| Formula | Space group | System | lab value | Method | Remark | Result |
|---|---|---|---|---|---|---|
| B₆P | R3̄m, rhombohedral | at 1.5 GPa | - | HSE06@PBE | - | theoretical smallest direct gap 3.486 eV |
| w-BN | P63mc | - | bulk modulus = 410 GPa (wurtzite) | DFT-LDA | - | bulk modulus 394 GPa |
| CuO | P4₂/mmc, tetragonal | - | CuO (monoclinic (tenorite), C2/c): highest zone-centre phonon = 625 cm⁻¹ (powder, 300 K, Raman spectroscopy) | DFT (PBE) | without LO-TO splitting | highest zone-center phonon 517 cm⁻¹ |
| fluorite-type PtGa₂ | Fm3̄m, cubic | - | - | DFT (PBEsol) | - | bulk modulus 130 GPa |
| CeLaCo2Si2 | P4mm | - | - | DFT (PBEsol) | doubtful | density of states within about 0.2 eV of the Fermi level 1.283 states/eV per atom; spin polarisation near the Fermi level 73.09 % |
| ReAl6 | Cmcm | +0.8% uniaxial strain along [100] | - | PET-OMAD-S (machine-learned potential) | - | energy relative to the unstrained cell 0.573 meV/atom; uniaxial stress, positive in tension 1.422 GPa |
| TaSiC₂ | P3m1, trigonal | +4.5% biaxial strain in the (0001) plane | - | PW91 | - | density of states within about 0.2 eV of the Fermi level 0.491 states/eV per atom; mean Fermi velocity 3.389 10⁵ m/s |
| Al₂NP | P6̄m2, hexagonal | - | - | PET-OMat-S (machine-learned potential) | doubtful: it includes the strain energy of another functional's geometry | formation energy 0.13 eV per atom |
| Na2MnZnBi2 | P-4m2 | - | - | SevenNet-0 (machine-learned potential) | - | formation energy -0.13 eV per atom |
| SiGe3 | P-6m2 | - | - | PW91 | - | theoretical smallest direct gap 0.278 eV |
| ZnSe | P4/nmm, tetragonal | - | ZnSe (F-43m): formation enthalpy = -163 kJ/mol | DFT-LDA | doubtful: it includes the strain energy of another functional's geometry | formation energy -0.47 eV per atom |
| CrSe₂ | - | sheet, on the lattice of VSe2 | - | DFT (PBEsol) | - | density of states within about 0.2 eV of the Fermi level 0.979 states/eV per atom; spin polarisation near the Fermi level 81.72 %; largest spin moment on one atom 2.240 μB |
| TiCu | P3m1, trigonal | - | - | DFT (PBE) | - | density of states within about 0.2 eV of the Fermi level 0.932 states/eV per atom |
| CaIn2C2 | P2/m | on the lattice of CaGa2C2 | - | DFT (r2SCAN) | - | mean distance to the nearest neighbour 2.116 Å; mean distance from the In site to its 3 nearest neighbours 2.054 Å |
| ScGa3N4 | P-6m2 | at 4.5 GPa | - | GW (G₀W₀@PBE) | - | theoretical band gap 1.92 eV |
| PbI₂ | - | sheet | - | revPBE | - | mean in-plane Young's modulus of the sheet 13.53 N/m |
| HfSi₄C₄Sn | R3m, rhombohedral | - | - | DFT-LDA | - | density of states within about 0.2 eV of the Fermi level 0.267 states/eV per atom |
| C | - | sheet | - | GFN1-xTB (tight binding) | without LO-TO splitting | highest zone-center phonon 1506 cm⁻¹ |
| ErRuNiSi2 | I-4m2 | - | - | DFT (PBE) | - | magnetic moment 0.51 μB per atom |
| Ni₃Ag₃Sn₂ | P4mm, tetragonal | +1.5% shear strain between [110] and [001] | - | MACE-MPA-0 (machine-learned potential) | - | energy relative to the unstrained cell 0.338 meV/atom; shear stress 0.446 GPa |
| Sn₃Ge₃N₈ | C2, monoclinic | -0.5% uniaxial strain along [100] | - | GLLB-SC | doubtful | hole mass (harmonic mean over directions) 1.720 m_e |
| RuCuTi₂ | P4/mmm, tetragonal | - | - | rev-vdW-DF2 | - | theoretical band gap 0.00 eV |
| GeSi₂O₆ | C222, orthorhombic | +1% uniaxial strain along [100] | - | GLLB-SC | - | electron effective mass 0.59 electron masses |
| Na₂As₂SnS₆ | P3̄, trigonal | - | - | DFT (PBEsol) | - | volume 22.3 Å³ per atom |